DFT results

tetragonal TiRu2Al [P4/mmm, #123] | r2SCAN meta-GGA | phonon-limited basal-plane resistivity at 300 K: 12.64 uOhm cm | e-ph resistivity at 300 K (I ∥ c): 7.838 uOhm cm | electron-phonon coupling constant λ: 0.280 | electronic mean free path ℓ at 300 K: 10.89 nm
CaRh2P2 [I4/mmm] | DFT-LDA | volume per atom: 15.1 Å^3/atom
Ti2AlC MAX phase [P63/mmc] | GGA-PBEsol | volume per atom: 13.6 Å^3/atom
tetragonal GeSi3 [P-4m2, #115], +1.5% shear strain between [110] and [001] | GFN1-xTB (tight binding) (remark: doubtful: the gap is so narrow that the bands may be crossed or inverted) | theoretical direct gap Eg,dir: 0.373 eV
tetragonal AlIn2P2As [I-4m2, #119] | GGA-PBEsol | frequency of the lowest Γ-point optical mode (negative values denote imaginary frequencies): 55.30 cm^-1
tetragonal PbTiO3 [P4mm, #99] | r2SCAN0 | theoretical direct gap Eg,dir: 4.604 eV
AlB2-type ZrB2 [P6/mmm], -1.6% biaxial strain in the (11-20) plane | r2SCAN meta-GGA | volume per atom: 10.0 Å^3/atom [observed: unstrained ZrB2 (P6/mmm): volume 10.18 Å³/atom (diffraction)]
cubic Laves phase HfZn2, +1.6% biaxial strain in the (001) plane | GGA-PBE | theoretical bandgap: 0.00 eV [observed: unstrained HfZn2 (cubic Laves, MgCu2 type, Fd-3m): band gap 0 eV (a metal, no gap)]
tetragonal Al3BN2P2 [P-4m2, #115], +1.6% uniaxial strain along [001] | GGA-PBEsol | volume per atom: 12.9 Å^3/atom
CdCl2-type CdBr2 [R-3m, #166], at 4 GPa | PBE+D3(BJ) | a: 3.874 Å | lattice parameter c: 17.69 Å | ρ: 5.897 g/cm^3 | average nearest-neighbour interatomic distance: 2.745 Å | minimum first-shell distance around Br: 2.745 Å | distance from bromine to the furthest atom in its first coordination sphere: 2.745 Å [observed: CdBr2 (R-3m) at ambient pressure: a = 3.95 Å, density 5192 kg/m³ (298 K)]
tetragonal Ti2CN [P4/mmm, #123], on the lattice of Zr2CN | GGA-PBEsol | electronic density of states near the Fermi level (within about 0.2 eV): 0.427 states/eV per atom | mean Fermi velocity ⟨vF⟩: 4.776 10⁵ m/s | direction-averaged Drude plasma frequency: 4.831 eV | Drude plasma frequency for light polarized in the basal plane: 4.722 eV | unscreened plasma frequency along c: 5.041 eV | ρ0λ averaged over transport directions: 10.72 10⁻¹⁶ Ω m²
alpha-Ta2C [P-3m1, #164], -2.4% biaxial strain in the (0001) plane | GGA-PBEsol | frequency of the lowest Γ-point optical mode (negative values denote imaginary frequencies): 132.4 cm^-1 | phonon-limited basal-plane resistivity at 300 K: 13.98 uOhm cm | e-ph resistivity at 300 K (I ∥ c): 13.19 uOhm cm | electron-phonon coupling constant λ: 0.173 | electronic mean free path ℓ at 300 K: 19.00 nm [observed: unstrained Ta2C (P-3m1): resistivity 49 μΩ cm (293 K)]
tetragonal NiAl [P4/mmm, #123], on the lattice of NiZn | GGA-PBE | net spin moment: 0.00 μB/atom
CaZnSbF [P4/nmm] | PET-OMAD-S (machine-learned potential) | volume per atom: 19.4 Å^3/atom
rhombohedral TiTaC [R3m, #160] | GGA-PBEsol | electronic density of states near the Fermi level (within about 0.2 eV): 0.665 states/eV per atom | mean Fermi velocity ⟨vF⟩: 3.639 10⁵ m/s | Hill-averaged shear modulus GH: 45.43 GPa | VRH Young's modulus: 126.6 GPa | single-crystal elastic constant C11: 364.8 GPa | single-crystal elastic constant C12: 137.8 GPa
alpha-quartz SiO2 [P3121], +3.6% uniaxial strain along [0001], other dimensions held | BKS (force field) | total energy per atom referenced to zero strain: 5.120 meV per atom | σ (uniaxial, tension positive): 3.439 GPa
hexagonal MoVN2 [P-6m2, #187] | r2SCAN meta-GGA | product of resistivity and electron mean free path in the ab plane: 8.190 10⁻¹⁶ Ω m² | ρλ figure of merit for c-axis transport: 90.22 10⁻¹⁶ Ω m²
trigonal GaAlBAs3 [P3m1, #156] | GGA-PBEsol (remark: without LO-TO splitting) | highest-frequency Γ mode without LO–TO splitting: 626 cm^-1
fluorite CaF2, -3% biaxial strain in the (001) plane | GGA-PBEsol | volume per atom: 12.8 Å^3/atom [observed: unstrained CaF2 (Fm-3m): volume 13.50 Å³/atom (100 K, diffraction)]
wurtzite AlSb [P63mc, #186] | GGA-PBEsol | theoretical bandgap: 0.97 eV [observed: AlSb (sphalerite, F-43m): band gap 1.6 eV (298 K)]
cubic InB3N4 [P-43m, #215] | GFN1-xTB (tight binding) | frequency of the lowest Γ-point optical mode (negative values denote imaginary frequencies): 252.1 cm^-1
cubic BaB6 [Pm-3m, #221] | PET-OMAD-S (machine-learned potential) | volume per atom: 10.9 Å^3/atom [observed: volume 11.11 Å³/atom (diffraction)]
CsCl-type AuZn, -0.5% uniaxial strain along [111] | MACE-MPA-0 (machine-learned potential) | frequency of the lowest Γ-point optical mode (negative values denote imaginary frequencies): 123.6 cm^-1
Si2GeSn [P-4m2], -0.5% biaxial strain in the (001) plane | GGA-PBEsol | B0: 72 GPa
tetragonal NbRuNiAl [P4mm, #99] | GGA-PBE (remark: doubtful: it includes the strain energy of another functional's geometry) | formation enthalpy: -0.41 eV atom⁻¹
hexagonal PdTe, -3.6% uniaxial strain along [0001], other dimensions held | GGA-PBEsol | phonon-limited basal-plane resistivity at 300 K: 21.54 uOhm cm | e-ph resistivity at 300 K (I ∥ c): 14.89 uOhm cm | electron-phonon coupling constant λ: 0.632 | electronic mean free path ℓ at 300 K: 5.888 nm [observed: unstrained PdTe (NiAs-type hexagonal, P63/mmc): resistivity 61.7 μΩ cm (single crystal, 300 K, four-probe resistivity); unstrained PdTe (P63/mmc): electron–phonon coupling constant 0.7 (polycrystal, by McMillan's formula, McMillan formula from Tc and a Debye temperature of 200 K)]
B1 LiH | GGA-PBE | longitudinal wave speed cL in a polycrystal: 10.65 km/s | polycrystalline shear wave velocity: 7.204 km/s | Debye temperature (elastic): 1168 K [observed: longitudinal speed of sound 10.05 km/s (polycrystal, 298 K, 7Li isotope, ultrasound), transverse speed of sound 6.83 km/s (polycrystal, 298 K, 7Li isotope, Voigt average of single-crystal constants, ultrasound), Debye temperature 936 K (0 to 298 K, calorimetric, average over temperature range)]
CsCl-type IrAl, at 10 GPa | GGA-PBEsol | ν (Hill average): 0.322 | longitudinal wave speed cL in a polycrystal: 5.662 km/s | polycrystalline shear wave velocity: 2.899 km/s | Debye temperature (elastic): 412.3 K
cubic Li2CuGe [F-43m, #216] | GGA-PBEsol | B0: 67 GPa
tetragonal Zr2Ag [I4/mmm, #139], +1.5% biaxial strain in the (001) plane | r2SCAN meta-GGA | volume per atom: 21.5 Å^3/atom [observed: unstrained Zr2Ag (I4/mmm): volume 21.08 Å³/atom (diffraction)]
rock-salt BaS [Fm-3m], +1% biaxial strain in the (001) plane, other dimensions held | PW91 | harmonic average of the effective mass of holes over crystal directions: 0.605 m0
alpha-Hf | r2SCAN meta-GGA | electronic density of states near the Fermi level (within about 0.2 eV): 0.670 states/eV per atom | direction-averaged Drude plasma frequency: 4.288 eV | Drude plasma frequency for light polarized in the basal plane: 4.218 eV | unscreened plasma frequency along c: 4.423 eV | ρ0λ averaged over transport directions: 14.03 10⁻¹⁶ Ω m² | product of resistivity and electron mean free path in the ab plane: 15.13 10⁻¹⁶ Ω m²